orthorhombic NH$_{4}$GeBO$_{4}$ (space group Pna2$_{1}$); r²SCAN; heat of formation: -1.37 eV/atom
trigonal TaNb$_{2}$Mo$_{3}$ (space group P$\bar{3}$m1); r²SCAN; heat of formation: -0.15 eV/atom
BeZn8As6 (space group P-1); r²SCAN; heat of formation: -0.19 eV/atom
tetragonal MgAuGa (space group P4/nmm); r²SCAN; heat of formation: -0.36 eV/atom
cubic Mg$_{7}$Si$_{2}$Bi$_{2}$ (space group Fd$\bar{3}$m); r²SCAN; heat of formation: -0.17 eV/atom
Ca2SnSiO4IBr (space group P-1); r²SCAN+rVV10; heat of formation: -2.56 eV/atom
monoclinic Na$_{2}$CaTi$_{3}$W$_{3}$FeCo$_{5}$As$_{9}$ (space group Cm); r²SCAN; heat of formation: -0.54 eV/atom
Mg3GaAlTe4 (space group I-4m2); r²SCAN+rVV10; heat of formation: -0.73 eV/atom
rhombohedral MgGa$_{2}$Se$_{4}$ (space group R$\bar{3}$m); r²SCAN+rVV10; heat of formation: -0.91 eV/atom
hexagonal Ca$_{4}$Tm$_{9}$O$_{8}$H$_{4}$F$_{15}$ (space group P6$_{3}$mc); r²SCAN; heat of formation: -3.79 eV/atom
HfSnO3 (space group R-3c), no spin; HSE06; heat of formation: -2.43 eV/atom
HfWTe (space group P4/nmm); r²SCAN; heat of formation: -0.03 eV/atom
tetragonal Ti$_{5}$Sn$_{3}$O$_{16}$ (space group P$\bar{4}$m2); r²SCAN+U; heat of formation: -2.75 eV/atom
Ca4N2F (space group P4/mmm); r²SCAN; heat of formation: -1.49 eV/atom
monoclinic CeSn$_{7}$O$_{16}$ (space group P2$_{1}$/c); HSE06; heat of formation: -1.87 eV/atom
monoclinic Si$_{7}$P$_{8}$ (space group C2/m); HSE06; heat of formation: -0.18 eV/atom
tetragonal CaTcRuGe$_{2}$ (space group I$\bar{4}$m2); r²SCAN; heat of formation: -0.42 eV/atom
rhombohedral Li$_{2}$YScC$_{2}$ (space group R3m); HSEsol; heat of formation: -0.26 eV/atom
NaLiCa4Sb2O2 (space group Pmm2); r²SCAN+rVV10; heat of formation: -1.85 eV/atom
orthorhombic CdZnHfS$_{4}$ (space group Imma); r²SCANh; heat of formation: -1.23 eV/atom
Mn2Si (space group P-62m); r²SCAN; heat of formation: -0.32 eV/atom
B1 HfN; r²SCAN; heat of formation: -1.88 eV/atom [experiment: formation enthalpy = -374 kJ/mol (298 K)]
tetragonal CsSH (space group I4/m); r²SCAN; heat of formation: -0.94 eV/atom [experiment: CsSH (Pm-3m): formation enthalpy = -263 kJ/mol (298 K)]
Hf3C2N (space group I4/mmm); r²SCAN; heat of formation: -1.41 eV/atom
rhombohedral La$_{2}$Ir$_{3}$Al (space group R$\bar{3}$m); r²SCAN; heat of formation: -0.87 eV/atom
triclinic Ba$_{2}$Sc$_{2}$SnS$_{6}$ (space group P$\bar{1}$); r²SCAN; heat of formation: -1.96 eV/atom
inverse spinel NiMn$_{2}$O$_{4}$ (space group P4$_{1}$22); r²SCAN+U; heat of formation: -1.81 eV/atom
SrLaAlHfO6 (space group R3); r²SCAN; heat of formation: -3.59 eV/atom
monoclinic Cu$_{2}$HgZnBr$_{6}$ (space group C2); r²SCAN+rVV10; heat of formation: -0.57 eV/atom
tetragonal BiGa$_{2}$O$_{6}$ (space group P4$_{2}$/mnm); r²SCAN; heat of formation: -1.35 eV/atom
orthorhombic Mn$_{2}$Ti$_{3}$GeO$_{12}$ (space group Cmmm); r²SCAN+U; heat of formation: -2.57 eV/atom
hexagonal SiB (space group P6$_{3}$/mmc); r²SCAN; heat of formation: 0.73 eV/atom